First-principles data

Formula; Symmetry; System; measured; Functional; Remark; Result
CaZn9Co2; P6/mmm; -; -; DFT (PBEsol); -; volume 14.5 Å³ per atom
orthorhombic VNbO₅; Pmn2₁, orthorhombic; -; -; DFT (PBE); -; volume 13.6 Å³ per atom
trigonal InScYN₃; P3m1, trigonal; under biaxial strain of +1.6% in the (101̄0) plane; -; DFT (PBEsol); -; static permittivity 53.0
orthorhombic ordered In₀.₅Ga₀.₅P₀.₅As₀.₅; Pmm2, orthorhombic; -1.2% uniaxial strain parallel to [010]; -; PBE0; -; calculated band gap 1.60 eV
tetragonal ordered KCl₀.₅Br₀.₅; P4mm, tetragonal; -; -; AM05; -; hole mass (harmonic mean over directions) 1.270 m_e
B20 CoSi; P213; -2% biaxial strain in the (001) plane; -; PET-MAD-S 1.6 (machine-learned potential); -; volume 10.2 Å³ per atom
orthorhombic RuZrN; Pmn2₁, orthorhombic; -; -; DFT (r2SCAN); doubtful: it includes the strain energy of another functional's geometry; energy of formation -0.68 eV per atom
orthorhombic Zn₃K₂P₂Br₂; Ima2, orthorhombic; -; -; DFT (PBE); -; mean electron mass 0.28 electron masses
frankdicksonite (BaF₂); -; -; smallest direct gap = 11.0 eV (far-UV reflectance); DFT (PBE); -; calculated smallest direct gap 6.723 eV
hexagonal Ir₃Ti₃GeSi₂; P6̄, hexagonal; -; -; DFT (PBEsol); -; "lattice constant a 6.329 Å; lattice constant c 3.758 Å; density 10.81 g/cm³; mean distance to the nearest neighbour 2.486 Å; shortest distance from Si to its first shell of neighbours 2.388 Å; longest distance from Si to its first shell of neighbours 2.666 Å"
hexagonal ordered Si₀.₅Ge₀.₅; P6̄m2, hexagonal; -; -; AM05; -; lowest optical phonon at the zone centre (negative if imaginary) 69.73 cm⁻¹
tetragonal NbTiBa₂O₆; P4/mmm, tetragonal; -; -; SevenNet-0 (machine-learned potential); -; volume 13.8 Å³ per atom
ordered Cd₀.₅Zn₀.₅Br₂; -; sheet; -; MS2; -; ionization potential 7.30 eV
rhombohedral C; R3̄m, rhombohedral; +1% uniaxial strain parallel to [112̄0]; -; r²SCAN+rVV10; -; "energy relative to the unstrained cell 2.875 meV/atom; uniaxial stress, positive in tension 10.28 GPa"
trigonal NiCoRuSi₆; P3m1, trigonal; uniaxially strained by +2% along [11̄00], zero transverse strain; -; DFT (PBEsol); -; "density of states within about 0.2 eV of the Fermi level 0.356 states/eV per atom; energy relative to the unstrained cell 4.048 meV/atom; uniaxial stress, positive in tension 4.744 GPa"
ZrNbMo2N4; P2/m; +0.75% biaxial strain in the (001) plane; -; DFT (r2SCAN); -; "density of states within about 0.2 eV of the Fermi level 0.321 states/eV per atom; energy relative to the unstrained cell 2.311 meV/atom; mean in-plane stress, positive in tension 4.397 GPa"